Relaxed structures from a DFT study of Si (Fd-3m) with Mn on 3.12% of the Si sites (1.5×10²¹ cm⁻³); periodic array of neutral dopants, at the undoped r2SCAN lattice

They can include metastable forms, forms that only their symmetry keeps from distorting, and reference structures, such as a clean host or a free molecule. Many lattices were held, and may come from another functional.

A doped cell (MnSi31, net moment 3 μB), relaxed in r2SCAN on the undoped crystal's lattice:
{"group": "I-43m", "cell": {"a": 10.889}, "sites": [["Mn", "2a", 0, 0, 0], ["Si", "6b", 0, 0, 0.5], ["Si", "8c", 0.1283, 0.1283, 0.8717], ["Si", "24g", 0.0002, 0.2507, 0.2507], ["Si", "24g", 0.1244, 0.1244, 0.375]]}
